Within GGA-PBEsol, a freestanding sheet of In2BiSbSe3Te3 (constrained to the BiAs2SbSe3Te3 lattice) (remark: doubtful) is found to have an electron work function of 5.60 eV.
A freestanding sheet of SnSSe was studied in HSE (remark: doubtful), where its VBM depth below vacuum equals 6.84 eV.
Within GGA-PBEsol, Al8C3Si3 (space group Cm) is found to have a volume of 14.9 Å³/atom.
Within r²SCAN, rock-salt TiN (space group Fm-3m) is found to have a density of states N(E) averaged over approximately E_F ± 0.2 eV of 0.411 states/eV per atom and a mean carrier speed at the Fermi energy of 7.254 10⁵ m/s.
Within PET-OMAD-S (machine-learned potential), Ru3Pt (space group Pmm2) is found to have a volume of 13.7 Å³/atom.
Within rev-vdW-DF2, beta-SnSe (space group Cmcm, no. 63) (+1.5% isotropic strain within the (010) plane) is found to have a direction-averaged hole mass m_h (harmonic mean) of 0.091 m0, a ΔE vs. the undeformed cell of 4.354 meV/atom and a half-trace of the in-plane stress tensor (compression negative) of 1.712 GPa. Experiment gives unstrained SnSe (orthorhombic Pnma (layered, black-phosphorus-like)) a hole mass of 0.2 m_e (Shubnikov-de Haas oscillations).
Within GGA-PBE, RhCo2Ni (space group Pmm2, no. 25) (+2.4% strain applied along the [010] axis) is found to have a density of states N(E) averaged over approximately E_F ± 0.2 eV of 1.054 states/eV per atom, a spin polarisation near the Fermi level of -46.39 %, a largest single-site spin moment (m_max) of 1.860 Bohr magnetons, a ΔE vs. the undeformed cell of 6.332 meV/atom and a uniaxial tensile stress (negative in compression) of 7.253 GPa.
NaClF2 (space group R-3m) was studied in GGA-PBEsol, where its lattice constant a equals 5.123 Å, its c equals 8.267 Å, its mass per unit volume equals 2.557 g/cm³ and its mean nearest-neighbour (NN) spacing equals 1.961 Å.